Computed values

MnNi2S6 (C2/m) was studied in rVV10, where its net spin moment equals 0.32 μB per atom.
orthorhombic PdLa3 (Pnma, #62) was studied in SevenNet-l3i5 (machine-learned potential), where its mean atomic volume equals 32.1 Å3/atom.
Within r²SCAN, a (101)-oriented surface of tetragonal AlGaSrSe4 (P4/nbm, #125) (4.8 Å film) is found to have an electron affinity of 3.07 eV.
Within GGA-PBEsol, rhombohedral Ni4Co (R-3m, #166) is found to have a mean atomic volume of 10.4 Å3/atom.
A (001)-oriented surface of monoclinic Sn3AuSb (P2_1/c, #14) (12.0 Å film) was studied in r²SCAN (remark: doubtful: it includes the strain energy of another functional's geometry), where its surface energy equals 0.36 J/m2.
hexagonal lanthanum oxide was studied in B1WC, where its calculated largest spacing between adjacent energy levels near the Fermi level equals 5.152 eV and its calculated highest occupied to lowest unoccupied eigenvalue gap equals 5.152 eV. Experimentally, it has a band gap of 5.5 eV (optical edge).
A (11-20)-oriented surface of trigonal In4PAsSb2 (P3m1, #156) (6.6 Å film) was studied in HISS+SOC, where its calculated minimum direct band gap equals 1.492 eV.
Within GGA-PBEsol, a (11-20)-oriented surface of trigonal RhNbBaO6 (P312, #149) (10.5 Å film) (remark: doubtful: the cells may be in different spin or electronic states, so their differences needn't come from the stated change) is found to have a net spin moment of 0.00 μB per atom.
Within r²SCAN, the (11-20) surface of SrCaNiZn (R3m) (6.3 Å film) is found to have a surface energy of 0.76 J/m2.
Within GGA-PBEsol, a (11-20)-oriented film of PdBaP (about 8 Å thick (on the ordered crystal's own axes), with Ca for the outermost Ba) is found to have an average distance from each atom to its closest neighbor of 2.555 angstrom, a geometric thickness (center to center of the outermost atoms) of 5.908 angstrom and a first-neighbor distance from a substitutional site to the film's host atoms of 3.043 angstrom.
Within r2SCAN+SOC, a (0001)-oriented surface of rhombohedral AuPt3Sb8 (R-3, #148) (11.3 Å film) is found to have a density of electronic states g(E) within roughly 0.2 eV on either side of the Fermi level of 0.414 states/eV per atom.
A (11-20)-oriented surface of rhombohedral Zn2RhBa (R3m, #160) (6.5 Å film) was studied in GGA-PBEsol, where its average distance from each atom to its closest neighbor equals 2.601 angstrom, its slab thickness d between the centres of the outermost atoms equals 5.129 angstrom and its closest atom–atom distance equals 2.466 angstrom.
The (001) surface of Co8In (I4/mmm) (3.6 Å film) was studied in GGA-PBEsol, where its electron work function equals 4.54 eV.
The neutral point defect Sc_{Ru} (site 2 of 3) in tetragonal Ru5VSc4 (P4/mmm, #123) (40-atom cell, from the pure elements) was studied in HSE (remark: doubtful: it includes the strain energy of another functional's geometry), where its defect formation enthalpy ΔH_f equals 1.75 eV.
Within HISS+SOC, a (10-10)-oriented film of AlSr (about 12 Å thick, with Ga for the outermost Al) is found to have a calculated electronic band gap of 0.00 eV.
A two-dimensional structure of copper aluminum ditelluride was studied in HSEsol, where its IP equals 5.19 eV.
A (001)-oriented surface of monoclinic RbBS3 (P2_1/c, #14) (5.6 Å film) was studied in r²SCAN, where its surface energy equals 0.26 J/m2.
Cd substituting for Zn in Ir3Zn (I4/mmm) (1 in 8) was studied in r2SCAN+SOC, where its substitution energy E_sub equals 1.28 eV.
Within PET-OMat-S (machine-learned potential), the point defect Al_{Co} in inverse Heusler GaCoMn2 (1 in 8) is found to have a substitution energy E_sub of 0.39 eV.
Within HSE, the point defect Pt_{Pd} (5-fold site) in orthorhombic Sn4ZnPd3La2 (C222, #21) (1 in 9) is found to have a density of electronic states g(E) within roughly 0.4 eV on either side of the Fermi level of 0.344 states/eV per atom.
A two-dimensional structure of orthorhombic WSSe (Pnnm, #58) (3 layers) was studied in DFT-LDA, where its IP equals 5.23 eV.
The point defect Pb_{Al} (site 2 of 3) in trigonal ordered Ga0.25Al0.75As (P3m1, #156) (1 in 12) was studied in SG4, where its calculated highest occupied to lowest unoccupied eigenvalue gap equals 0.000 eV.
Within N12-SX, the (110) surface of Rb2TeSe2 (Cmc21) (19.0 Å film) is found to have an electron affinity of 2.44 eV.
Within GGA-PBEsol, a neutral Mn vacancy (next to 6 Co and 6 Ni) in Mn3Co4Ni5 (Amm2) (24-atom cell) is found to have a density of electronic states g(E) within roughly 0.4 eV on either side of the Fermi level of 1.526 states/eV per atom, a spin polarisation near the Fermi level of 7.11 %, a total magnetic moment per cell of 24.85 Bohr magnetons and a maximum local spin moment of 2.446 Bohr magnetons.
Within r²SCAN, TiV6Mn2 (C2/m) is found to have a ΔH_f of -0.08 eV per atom.
Within r²SCAN, P substituting for S (site 6 of 6) in TaSn4S6Se4 (P3m1) (1 in 18) is found to have a density of electronic states g(E) within roughly 0.4 eV on either side of the Fermi level of 0.287 states/eV per atom.
Within HSE, the point defect Br_{B} (3-fold site) in orthorhombic Ti3B4 (Immm, #71) (12.5% Br) is found to have a density of electronic states g(E) within roughly 0.4 eV on either side of the Fermi level of 0.212 states/eV per atom.
Within r²SCAN, a (100)-oriented surface of orthorhombic H2MnOCl2 (Pnma, #62) (13.3 Å film) (remark: doubtful: the result may have an error that comes from the set-up or the analysis) is found to have a maximum local spin moment of 4.380 Bohr magnetons.
Within HSE, a (11-20)-oriented surface of rhombohedral sodium hydrosulfide (R3m, #160) (11.1 Å film) is found to have a surface energy of 0.24 J/m2.
orthorhombic GaBa2AsP (Pmmn, #59) was studied in DFT-LDA, where its density of electronic states g(E) within roughly 0.4 eV on either side of the Fermi level equals 0.311 states/eV per atom.
Within HSE, a neutral Sb-on-As antisite (site 2 of 3) in Al6As5Sb (R3) (48-atom cell) is found to have a calculated largest spacing between adjacent energy levels near the Fermi level of 2.074 eV and a calculated highest occupied to lowest unoccupied eigenvalue gap of 2.074 eV.
hexagonal InSc4C2S (P-6m2, #187) was studied in HSE, where its density of electronic states g(E) within roughly 0.4 eV on either side of the Fermi level equals 0.161 states/eV per atom.